First-principles data

| crystal | space group | case | theory | remark | result | measured |
|---|---|---|---|---|---|---|
| titanium orthosilicate (TiSiO4) | Cmmm | -1.6% biaxial strain in the (010) plane | GW (G₀W₀@PBE) | - | calculated band gap 2.8 eV | - |
| cubic sodium sulphide | - | - | r2SCAN | doubtful: it includes the strain energy of another functional's geometry | formation energy -1.3 eV/atom | formation enthalpy = -364.8 kJ/mol (298 K) |
| Zn3GaAlO6 | R3m | - | SevenNet-0 (machine-learned potential) | - | elastic constant C44 46.98 GPa; Poisson's ratio (Hill average) 0.371; longitudinal speed of sound in a polycrystal 6.445 km/s; transverse speed of sound in a polycrystal 2.920 km/s; elastic Debye temperature 437.5 K | - |
| HfTi3AlN3 | P-6m2 | -2% uniaxial strain along [11-20] | PBEsol | - | mean transverse strain 0.454 % | - |
| Pd3NiSi8 | Cmmm | - | RPBE | doubtful: it includes the strain energy of another functional's geometry | formation energy -0.1 eV/atom | - |
| AgInSn2 | P-6m2 | -1% uniaxial strain along [11-20] | r2SCAN | - | lattice constant a 4.484 Å; lattice constant c 12.08 Å; density 7.332 g/cm³; mean distance to the nearest neighbour 2.902 Å; shortest distance from In to its first shell of neighbours 2.970 Å; longest distance from In to its first shell of neighbours 3.338 Å | - |
| rock-salt scandium monoselenide | - | - | LDA | - | density of states within about 0.2 eV of the Fermi level 0.603 states/eV per atom; mean Fermi velocity 6.561 10⁵ m/s | - |
| Cd2BeSeTe2 | P3m1 | - | PBE | - | lowest optical phonon at the zone centre (negative if imaginary) 28.13 cm⁻¹ | - |
| silicon carbide (SiC) | R-3m | -1.6% uniaxial strain along [11-20] | GFN1-xTB (tight binding) | - | energy relative to the unstrained cell 3.130 meV/atom; uniaxial stress, positive in tension -5.388 GPa | - |
| LiOH | P4/nmm | -0.8% uniaxial strain along [110] | PBE+D3(BJ) | - | lattice constant a 3.492 Å; density 1.598 g/cm³; mean distance to the nearest neighbour 1.293 Å; shortest distance from O to its first shell of neighbours 0.969 Å; longest distance from O to its first shell of neighbours 0.969 Å; mean transverse strain 0.212 % | unstrained LiOH (tetragonal, P4/nmm): a = 3.56, c = 4.34 Å, density = 1.45 g/cm³ |
| cristobalite-like boron phosphate | - | +1.6% biaxial strain in the (001) plane | PBEsol+D3(BJ) | - | energy relative to the unstrained cell 1.113 meV/atom; mean in-plane stress, positive in tension 1.265 GPa | - |
| LaScO3 | P3m1 | at 12 GPa | MACE-MPA-0 (machine-learned potential) | - | volume 13 Å³/atom | LaScO3 (Pnma) at ambient pressure: volume = 13.31 Å³/atom (diffraction) |
| Ag2NiSn | Pm | - | PBE | - | density 9.330 g/cm³; mean distance to the nearest neighbour 2.672 Å; lattice constant a 5.590 Å; lattice constant b 4.476 Å; lattice constant c 5.638 Å; β of the conventional cell 97.27 ° | - |
| ordered NbS1.5Se0.5 | P3m1 | -2% biaxial strain in the (0001) plane | PBE+D3(BJ) | - | density of states within about 0.2 eV of the Fermi level 0.857 states/eV per atom; energy relative to the unstrained cell 11.67 meV/atom; mean in-plane stress, positive in tension -4.836 GPa | - |
| SrGdCu10 | P6/mmm | - | SevenNet-0 (machine-learned potential) | - | lowest optical phonon at the zone centre (negative if imaginary) 54.30 cm⁻¹ | - |
| PtPdSe2S2 | P2_1 | - | r2SCAN | doubtful: it includes the strain energy of another functional's geometry | formation energy -0.3 eV/atom | - |